Calculated properties

When ordered Sn0.5Si0.5O2 in C2221 (+1% biaxial strain parallel to (001)) is calculated with WC, the calculated smallest direct gap is 3.056 eV.

When rocksalt ZrN in Fm-3m is calculated with DFT-LDA, the formation energy is -2.2 eV per atom. Experimentally, ZrN (Fm-3m) has a formation enthalpy of -87 kcal/mol (298 K).

We ran PET-OMAD-S (machine-learned potential) on ordered MgSe0.25Te0.75 in R3m and found that its formation energy is -0.9 eV per atom.

We ran GGA-PBE on LaYO3 in P3m1 (+1.5% [0001] uniaxial strain, lateral dimensions fixed) and found that its electron effective mass is 1.01 electron masses.

When Co2PtNi9 in P4/mmm is calculated with EAM (force field), the shear modulus (Hill average) is 76.33 GPa, the Young's modulus (Hill average) is 201.9 GPa, the elastic constant C11 is 247.9 GPa, the elastic constant C12 is 162.2 GPa, the elastic constant C13 is 161.4 GPa and the elastic constant C33 is 240.6 GPa.

We ran PBEsol0 on ordered Si0.25Ge0.75 in P3m1 and found that its calculated band gap is 1.6 eV.

We ran GW (G₀W₀@PBE) on 2H-CuAlO2 in P63/mmc (+2.4% biaxial strain in (0001), no Poisson relaxation) and found that its calculated smallest direct gap is 3.194 eV.

We ran GGA-PBE on ordered Mg0.5Zn0.5Sc2O4 in F-43m and found that its calculated band gap is 3.5 eV.

We ran r²SCAN on AuTlO2 in P4mm (remark: doubtful: it includes the strain energy of another functional's geometry) and found that its formation energy is -0.2 eV per atom.

We ran DFT-LDA on ordered Rb0.25Cs0.75Br0.25I0.25Cl0.5 in P4/mmm and found that its calculated band gap is 3.8 eV.

When AgLaTiO4 in I4mm is calculated with GGA-PBEsol, the volume is 13 Å³ per atom. In the lab, AgLaTiO4 (P4/nmm) shows a volume of 13.31 Å³/atom (diffraction).

We ran DFT-LDA on δ-TaN in Fm-3m and found that its volume is 10 Å³ per atom. When TaN (P6/mmm) is measured, the volume is 11.28 Å³/atom (diffraction).

When a sheet of W2MoS6 is calculated with GGA-PBE, the electron effective mass is 0.37 electron masses.

We ran GGA-PBEsol on ScInGa2O6 in R3 (+2.4% biaxial strain parallel to (0001)) (remark: doubtful) and found that its hole mass (harmonic mean over directions) is 2.055 m_e.

We ran PBE+U on BiCr6SbO12 in F-43m and found that its largest spin moment on one atom is 3.260 μB.

We ran GGA-PBEsol on an isolated sheet of Ca2CuO2Br2 (under an in-plane biaxial strain of +0.8%) and found that its work function is 5.6 eV.

We ran GGA-PBEsol on ordered Si2.5Ge0.5N4 in Pm and found that its lattice constant a is 7.678 Å, its lattice constant b is 2.939 Å, its lattice constant c is 7.701 Å, its density is 3.580 g/cm³, its mean distance to the nearest neighbour is 1.742 Å and its β of the conventional cell is 119.8 °.

We ran HSE06@PBE on HfCl4 in P2/c and found that its calculated smallest direct gap is 5.489 eV.

When Sc2CaZrO6 in R3 is calculated with GGA-PBE, the electron effective mass is 2.68 electron masses.

When ordered Cd0.75Zn0.25S in P-43m (lattice parameters set to Cd3ZnSe4 values) is calculated with GGA-PBEsol, the mean distance to the nearest neighbour is 2.523 Å and the mean distance from the S site to its 4 nearest neighbours is 2.589 Å.

We ran GGA-PBE on InSc3O6 in Pm and found that its formation energy is -2.9 eV per atom.

We ran MACE-MPA-0 (machine-learned potential) on Y2Ni3SbCl in R3m (remark: without LO-TO splitting) and found that its highest zone-center phonon is 231 cm⁻¹.

When ordered Mg0.5Zn0.5O in R3m is calculated with GGA-PBEsol, the density is 4.275 g/cm³ and the mean distance to the nearest neighbour is 1.967 Å.

When AlCu in P-6m2 (+0.8% biaxial strain parallel to (0001)) is calculated with SevenNet-l3i5 (machine-learned potential), the volume is 14 Å³ per atom. In experiments on unstrained AlCu (C2/m), the volume is 14.03 Å³/atom (diffraction).